Simulation summary

A Mg_Al center in TaAlSr2O6 (space group C2/m, No. 12) (1 in 4) was studied in PBEsol, where its lattice constant a equals 9.587 Å, its lattice constant b equals 5.533 Å, its lattice constant c equals 5.536 Å, its mean distance from the doped site to its 6 nearest neighbours equals 2.000 Å and its change in volume per atom equals 1.881 %.
AlGaO3 (space group R3c, No. 161) was studied in PBE+D3(BJ) (remark: doubtful: it includes the strain energy of another functional's geometry), where its formation energy equals -2.45 eV per atom.
Within PBEsol, a neutral N vacancy (next to 4 Al and 2 Ga) in GaAlN2 (space group P4/mmm) (under +0.8% of biaxial strain in the (001) plane, 32-atom cell) is found to have a mean outward shift of the defect site's first shell of neighbours of 0.026 Å and a largest shift of a host atom of 0.131 Å.
A (110)-oriented film of AlSb (about 9 Å thick, with As for the outermost Sb) was studied in PBEsol+D3, where its ionization energy equals 5.08 eV.
Within PBEsol, a P_Se center in HgCd3SeTe3 (space group R3m, No. 160) (1 in 4) (remark: doubtful: it includes the strain energy of another functional's geometry) is found to have a substitution energy of 1.58 eV.
A (111)-oriented film of Rh (about 9 Å thick, with Pt for the outermost Rh) was studied in PBE, where its calculated band gap equals 0.00 eV.
The (10-10) surface plane of Sn2AgAu (space group P-3m1, No. 164) (7.4 Å film) was studied in PBE, where its calculated band gap equals 0.00 eV.
Within PBE+D3, the (11-20) surface plane of LuLaO3 (space group P3m1, No. 156) (7.5 Å film) (remark: doubtful: it includes the strain energy of another functional's geometry) is found to have a surface energy of 1.27 J/m².
The (010) surface plane of OsSe2 (space group Pnnm, No. 58) (6.0 Å film) was studied in PW91 (remark: doubtful: it includes the strain energy of another functional's geometry), where its surface energy equals 1.10 J/m².
Within SevenNet-0+D3(BJ) (machine-learned potential), SnGeO4 (space group P-42_1m, No. 113) is found to have a volume of 10.9 Å³ per atom.
TaAgO3 (space group R-3c, No. 167) was studied in MACE-MPA-0 (machine-learned potential), where its volume equals 12.5 Å³ per atom. Experiment gives TaAgO3 (R3c) a volume of 12.10 Å³/atom (diffraction).
Within PET-OMat-S+D3(BJ) (machine-learned potential), an Al_Sc (q = 0) center (site 1 of 2) in AlSc4N5 (space group C2/m, No. 12) (30-atom cell, from the pure elements) is found to have a formation energy of 1.97 eV.